Calculated properties

Li6ZnGe2 (space group P3m1) was studied in r²SCAN, where its net magnetization equals 0.00 Bohr magnetons per atom. The (101) surface of defect chalcopyrite CdIn2Te4 (space group I-4) was studied in r2SCAN+rVV10, where its surface formation energy equals 0.46 J/m^2. Within r²SCAN, SiO2 (space group P212121) is found to have a formation enthalpy of -3.01 eV/atom. When SiO2 (alpha, P3121) is measured, the formation enthalpy is -910.94 kJ/mol (298 K). The (31-1) surface of PbNd2Si2Se8 (space group Cc) was studied in r2SCAN+rVV10, where its surface formation energy equals 0.43 J/m^2. Ba5In4Sb6 (space group Pmmn) was studied in r2SCAN+rVV10, where its cell volume per atom equals 36.6 Å³ per atom. Measurements on it find a volume of 36.12 Å³/atom (120 K, diffraction). Hg3SbI2Cl (space group Pm) was studied in HSE06, where its HSE06 density-of-states hole mass mdh equals 0.59 m0, its density of states effective mass for electrons mde with the HSE06 hybrid functional equals 0.23 m0, its valence-band Nv*K* at the HSE06 level equals 2.8, its hole mass mh along the lowest-mass direction with the HSE06 hybrid functional equals 0.11 m0, its mh* in the heaviest direction (HSE06) equals 3.14 m0 and its min[E_VB1(k) − E_VB2(k)] for the top two valence bands near the VBM (HSE06) equals 0.29 eV. CdAsP (space group Pna21) was studied in r2SCAN+rVV10, where its formation enthalpy equals -0.12 eV/atom. Ga2GeSe (space group I-42d) was studied in Boltzmann equation in r2SCAN, where its Wigner coherence term as a fraction of the total lattice thermal conductivity at 300 K (r2SCAN, Boltzmann transport) equals 1.94 %, its r2SCAN Boltzmann-transport lattice thermal conductivity anisotropy (highest/lowest direction) at 300 K equals 1.03, its lowest directional κL at 300 K (r2SCAN, phonon BTE) equals 9.63 W/m·K, its r2SCAN BTE mode-averaged phonon linewidth normalized by frequency at 300 K equals 1.16 %, its direction-averaged lattice contribution to the thermal conductivity at 300 K from Boltzmann transport theory at the r2SCAN level equals 9.82 W/m·K and its direction-averaged κL (r2SCAN, 300 K, 20 nm grains) equals 2.75 W/m·K. Within r²SCAN, AgAlCl4 (space group I-4) is found to have a compression modulus of 8 GPa. ZnGaPS (space group R3m) was studied in r2SCAN's bands fitted to HSE06's (with spin-orbit coupling), where its SOC-included HSE06 gap of the input bands equals 2.75 eV. Within r²SCAN, Co3Ir5 (space group C2/c) is found to have a net magnetization of 0.94 Bohr magnetons per atom. GdZnIn2 (space group C2/m) was studied in r²SCAN, where its compression modulus equals 62 GPa.